Simulation summary

- YKS₂ [R-3m, No. 166], at p = 3 GPa: RPBE calculated minimum vertical band gap 3.089 eV
- SnCs₂I₆ double perovskite, +1% isotropic strain within the (110) plane: PBE+D3 (remark: without LO-TO splitting) highest phonon wavenumber at q = 0 (without LO–TO splitting) 144 cm^-1
- SnSe2, sheet: PBE IP 6.04 eV
- hexagonal GaS: PBE+D3(BJ) density 3.885 g cm⁻³, average nearest-neighbor distance ⟨dNN⟩ 2.355 Å, lattice parameter a 3.606 Å, c lattice constant 15.45 Å, shortest interatomic distance involving Ga 2.355 Å; vs experiment: density 3.86 g/cm³ (hexagonal (lamellar)), a = 3.59, c = 15.44 Å (α, hexagonal)
- ZnMnCdS₃ [Imm2, No. 44]: PET-OMat-S+D3(BJ) (machine-learned potential) average volume per atom 21.8 Å³/atom
- ordered Ga₀.₂Al₀.₈P [R3m, No. 160], +1% isotropic strain within the (0001) plane: PBEsol average volume per atom 20.7 Å³/atom
- In3GaO6 [R32], R32 order with 38% unlike pairs: PBEsol+D3(BJ) (remark: doubtful: it includes the strain energy of another functional's geometry) energy relative to the R3 ordering 1.018 meV atom⁻¹
- Co₄Nb₃Ti [P4/mmm, No. 123], +1% isotropic strain within the (001) plane: MACE-MPA-0 (machine-learned potential) (remark: doubtful: it relaxed to a cell whose proportions differ from the given one's by over 8%) energy relative to the unstrained structure 2.577 meV atom⁻¹, half-trace of the in-plane stress tensor (compression negative) 3.007 GPa
- HfSiS [P4/nmm, No. 129]: PBE lowest zone-center optical phonon frequency (negative if imaginary) 94.91 cm^-1
- Al₂Mo₃Ti₃C₄ [P-3m1, No. 164]: r2SCAN E_form -0.61 eV/atom
- HgS [P6₃mc, No. 186], applied [11-20]–[1-100] shear of +2.25%: Stillinger-Weber (force field) energy relative to the unstrained structure 0.966 meV atom⁻¹, shear stress σs 0.545 GPa
- GaB₃N₂P₂ [Imm2, No. 44], +1.6% equibiaxial strain in (010), other strain components zero: GFN1-xTB (tight binding) energy relative to the unstrained structure 6.840 meV atom⁻¹, half-trace of the in-plane stress tensor (compression negative) 4.690 GPa
- Mn3Sn [P63/mmc], -0.5% biaxial strain in the (0001) plane: PBE (remark: doubtful) mean density of states in a window of roughly ±0.2 eV centred on EF 0.764 states/eV per atom, degree of spin polarisation around EF -5.65 %
- Mo₂W₂S₇Se [Pm, No. 6], -1% [010] uniaxial strain: PBE+D3(BJ) conduction-band effective mass 0.60 mₑ
- ordered Sn₀.₅Si₀.₅O₂ [Cc, No. 9]: PBE average volume per atom 21.5 Å³/atom
- RuTiBa₂O₆ [P4/mmm, No. 123], -3% equibiaxial strain in (001), other strain components zero: PET-OMat-S (machine-learned potential) energy relative to the unstrained structure 30.69 meV atom⁻¹, half-trace of the in-plane stress tensor (compression negative) -13.42 GPa
- Sn₂Ge₂Se₃Te [Pm, No. 6], -1.5% isotropic strain within the (001) plane: rev-vdW-DF2 lattice parameter a 4.563 Å, lattice constant b 4.025 Å, c lattice constant 11.49 Å, density 5.879 g cm⁻³, average nearest-neighbor distance ⟨dNN⟩ 2.687 Å, shortest Ge–neighbor distance in the first coordination shell 2.596 Å
- ordered Ge₀.₂₅Si₀.₇₅O₂ [P321, No. 150], P321 configuration, 12% heteroatomic pairs: SevenNet-0+D3(BJ) (machine-learned potential) E_form -2.54 eV/atom
- NiAs-type MnSe: HSE06 calculated minimum vertical band gap 2.494 eV, largest atomic spin magnetic moment 4.404 μ_B; vs experiment: MnSe (F-43m): band gap 3.4 eV (film)
- Ni₅Co₄Fe₃ [Pmm2, No. 25], applied [001]–[010] shear of +3.6%: SevenNet-l3i5 (machine-learned potential) energy relative to the unstrained structure 6.238 meV atom⁻¹, shear stress σs 5.073 GPa
- Co₃PtGe₄ [Pm, No. 6]: PBEsol Co-site bond length averaged over the 10 nearest neighbours 2.578 Å
- AuIn2 [Fm-3m]: PBEsol mean density of states in a window of roughly ±0.2 eV centred on EF 0.346 states/eV per atom, average band velocity magnitude at EF 11.42 10⁵ m/s, modulus of rigidity (Hill average) 22.49 GPa, Young's modulus (Voigt–Reuss–Hill average) 61.17 GPa, elastic stiffness constant C11 97.22 GPa, elastic stiffness constant C12 60.48 GPa
- HgVLu [Fmm2, No. 42]: r2SCAN (remark: doubtful: the gap is so narrow that the bands may be inverted) direction-averaged hole mass mh (harmonic mean) 2.966 mₑ
- PdPbO₂ [Imma, No. 74], +0.75% [001] uniaxial strain: PBEsol (remark: doubtful) mean density of states in a window of roughly ±0.2 eV centred on EF 0.071 states/eV per atom
- Al4PAs3 [Amm2]: HSE06 calculated minimum vertical band gap 2.205 eV
- ordered Ge₀.₁₂₅Si₀.₈₇₅ [P-43m, No. 215], -2.4% isotropic strain within the (001) plane: GFN1-xTB (tight binding) average volume per atom 21.7 Å³/atom
- CuInO [Cmme, No. 67]: MACE-MPA-0 (machine-learned potential) average volume per atom 17.7 Å³/atom
- HgCd₅S₆ [P3m1, No. 156], in the Cd₅HgSe₆ lattice: HSE06+D3(BJ)-ATM calculated minimum vertical band gap 1.388 eV
- TiBr₄ [C2/c, No. 15], -1.2% isotropic strain within the (001) plane: PBE calculated minimum vertical band gap 1.700 eV
- Ni₂SrAs₂ [I4/mmm, No. 139]: r2SCAN average volume per atom 18.1 Å³/atom
- zinc-blende ZnSe [F-43m], +1% biaxial strain in the (111) plane: PBE average volume per atom 23.9 Å³/atom; vs experiment: unstrained ZnSe (F-43m): volume 22.55 Å³/atom (diffraction)
- NbAs₂ [I4/mmm, No. 139]: PBEsol (remark: doubtful: it includes the strain energy of another functional's geometry) E_form -0.47 eV/atom